{"formula": "zinc metatitanate", "sg": "Cmc2_1", "xc": "MACE-MPA-0 (machine-learned potential)", "mean atomic volume [Å3/atom]": 11.0}
{"formula": "LaCo2Ga2B", "sg": "P4/mmm", "xc": "PBEsol", "mean atomic volume [Å3/atom]": 14.7}
{"formula": "Cs2SiP2", "sg": "Ibam", "xc": "LDA", "mean atomic volume [Å3/atom]": 30.3, "experiment": "volume 32.66 Å³/atom (diffraction)"}
{"formula": "Sr4As2BrI", "sg": "R-3m", "xc": "HISS", "mean atomic volume [Å3/atom]": 34.6}
{"formula": "Sr2Au3Si", "sg": "R-3m", "xc": "r2SCAN-L", "mean atomic volume [Å3/atom]": 22.5}
{"formula": "BaYNO", "sg": "P4/mmm", "xc": "r²SCAN", "mean atomic volume [Å3/atom]": 18.1}
{"formula": "aluminum niobate", "sg": "F-43m", "xc": "WC", "mean atomic volume [Å3/atom]": 23.7}
{"formula": "Ta2Pd", "sg": "Fmmm", "xc": "HSE06", "mean atomic volume [Å3/atom]": 16.7}
{"formula": "SnC", "sg": "Cm", "xc": "HSE06", "mean atomic volume [Å3/atom]": 16.1}
{"formula": "TaMoSe2Te2", "sg": "P3m1", "case": "+0.8% biaxial strain in the (0001) plane", "xc": "rVV10", "mean atomic volume [Å3/atom]": 25.1}
{"formula": "spinel CdRh2O4", "xc": "PET-MAD-S 1.6 (machine-learned potential)", "mean atomic volume [Å3/atom]": 12.1}
{"formula": "Nb5WC3", "sg": "P3m1", "xc": "HSE06", "mean atomic volume [Å3/atom]": 13.6}
{"formula": "VRhSb", "sg": "F-43m", "xc": "r²SCAN", "mean atomic volume [Å3/atom]": 18.4}
{"formula": "NiCuSn4", "sg": "P4/mmm", "xc": "r²SCAN", "mean atomic volume [Å3/atom]": 21.1}
{"formula": "Y3PBi2", "sg": "P-3m1", "xc": "r²SCAN", "mean atomic volume [Å3/atom]": 28.4}
{"formula": "NaFeO3", "sg": "R-3c", "xc": "PBEsol", "remark": "not the ground state", "mean atomic volume [Å3/atom]": 9.4}
{"formula": "4H-silicon carbide", "case": "at 5 GPa", "xc": "GFN1-xTB (tight binding)", "mean atomic volume [Å3/atom]": 11.0, "experiment": "SiC (R3m) at ambient pressure: volume 10.33 Å³/atom (diffraction)"}
{"formula": "Heusler TiCo2Al", "sg": "Fm-3m", "case": "+2.4% biaxial strain in the (001) plane", "xc": "SevenNet-0 (machine-learned potential)", "mean atomic volume [Å3/atom]": 12.6}
{"formula": "Fe6Ga3Al2V", "sg": "Immm", "xc": "PBEsol", "mean atomic volume [Å3/atom]": 11.4}
{"formula": "Ti3V3C5N", "sg": "P4/mmm", "xc": "HSE06", "mean atomic volume [Å3/atom]": 9.2}
{"formula": "Ir4SO3Cl4", "sg": "P3m1", "xc": "r2SCAN+D3(BJ)", "mean atomic volume [Å3/atom]": 16.1}
{"formula": "ordered In0.5Al0.5Bi", "sg": "Pmmn", "xc": "HISS", "mean atomic volume [Å3/atom]": 27.4}
{"formula": "Sr4SnTe5", "sg": "I4/mmm", "case": "+1.5% uniaxial strain along [001]", "xc": "r²SCAN", "mean atomic volume [Å3/atom]": 37.2}
{"formula": "Sr4PtAu", "sg": "P-1", "xc": "GAM", "mean atomic volume [Å3/atom]": 41.7}
{"formula": "ordered LiAlSe1.5Te0.5", "sg": "C2", "xc": "r²SCAN", "mean atomic volume [Å3/atom]": 24.8}
{"formula": "LiYSe2", "sg": "P4/mmm", "xc": "HSE06", "mean atomic volume [Å3/atom]": 22.8}
{"formula": "CoNi3Si8", "sg": "Cmmm", "xc": "r²SCAN", "mean atomic volume [Å3/atom]": 12.8}
{"formula": "Ti2Rh2AsP", "sg": "P-4m2", "xc": "PBEsol", "mean atomic volume [Å3/atom]": 15.9}
{"formula": "Sr2CuAgAl4Si2", "sg": "C2", "xc": "r2SCAN+D3(BJ)-ATM", "mean atomic volume [Å3/atom]": 19.8}
{"formula": "W2TiMoSe8", "sg": "Pmm2", "xc": "GFN1-xTB (tight binding)", "remark": "doubtful: it relaxed to a cell whose proportions differ from the given one's by over 8%", "mean atomic volume [Å3/atom]": 19.0}
{"formula": "ordered GaSb0.875P0.125", "sg": "F-43m", "xc": "r²SCAN", "mean atomic volume [Å3/atom]": 27.7}
{"formula": "Mg2La", "sg": "Fd-3m", "xc": "PBEsol", "mean atomic volume [Å3/atom]": 27.2, "experiment": "volume 28.14 Å³/atom (diffraction)"}